DFT results

compound	space group	system	experiment	method	remark	result
tetragonal RuFe₂Ni₃(110) surface	P4/mmm, #123	3.5 Å film	-	DFT-PBEsol	-	γ_surf 2.67 J/m^2
Cd2SSe	R3m	(11-20) surface, 4.2 Å film	-	HSE06@PBE	-	calculated electronic band gap 2.85 eV
cubic YbTe (ytterbium telluride)	Fm3̄m, #225	(001) face, 15.6 Å film	-	r2SCAN+D4	doubtful: it includes the strain energy of another functional's geometry	γ_surf 0.50 J/m^2
orthorhombic LiFeF₄	Cmmm, #65	-	-	DFT-PBE	not the ground state; doubtful	direction-averaged hole mass mh (harmonic mean) 2.361 m0
TiPt₃	-	(111) surface slab, about 9 Å thick, with In for the outermost Pt	-	DFT-PBEsol	-	workfunction 4.03 eV
trigonal ordered Sn₀.₂₅Ge₀.₇₅	P3m1, #156	-	-	optB88-vdW	-	DOS within ~0.4 eV of EF 0.115 states/eV per atom
tetragonal TaSiAs	P4/nmm, #129	substitutional Zr on the Ta site, 12.5% Zr	-	DFT-r2SCAN	-	DOS within ~0.4 eV of EF 0.234 states/eV per atom
CsK2RbN2O16Br2	C222	-	-	MACE-MPA-0 (machine-learned potential)	-	atomic volume 18.7 A^3/atom
rhombohedral In₂Ga₂PAs₃	R3m, #160	substitutional Sn on the In site (next to 3 As and 1 P), 1 in 8	-	DFT-r2SCAN	-	cell length a 4.144 Å; c 40.65 Å; average bond length at the dopant site (4 nearest neighbors) 2.599 Å; change in cell volume per atom 1.027 %
hexagonal RhCo₃	P6̄m2, #187	-	-	DFT-PBE	-	total magnetic moment per atom 1.44 μ_B/atom
Zr3TiO8	I-42m	Nb substituting for Zr (8-fold site), 1 in 12	-	DFT-PBEsol	-	total spin moment ms of the cell 0.998 μ_B
hexagonal MoRuN₂	P6₃/mmc, #194	-	-	DFT-r2SCAN	-	DOS within ~0.4 eV of EF 0.732 states/eV per atom
tetragonal TiTaRuCo(110) surface	P4mm, #99	4.3 Å film	-	DFT-PBEsol	-	total magnetic moment per atom 0.00 μ_B/atom
tetragonal BaSrTi₂O₆ (BST50)	I4mm, #107	-	Ba0.5Sr0.5TiO3 (alloy, Pm-3m): electronic permittivity 5.48 (298 K, square of refractive index, film deposited at 50% OMR, refractive index squared), refractive index 2.37 (film, at 600 nm, 298 K)	DFT-PBEsol	-	mean electronic dielectric constant ε∞ 6.249; directionally averaged long-wavelength refractive index 2.500
orthorhombic CdP₂ (cadmium diphosphide)	Pna2₁, #33	(010) face, 5.5 Å film	bulk CdP2 (P43212): band gap 2.02 eV (single crystal, 293 K)	HSE06@PBE	-	calculated electronic band gap 1.50 eV
WZ aluminum arsenide(112̄0) surface	-	16.0 Å film	bulk AlAs (zincblende, F-43m): smallest direct gap 3.03 eV (300 K, excitonic gap, photoluminescence)	DFT-PBEsol	-	calculated smallest valence-to-conduction band gap at the same k-point 1.580 eV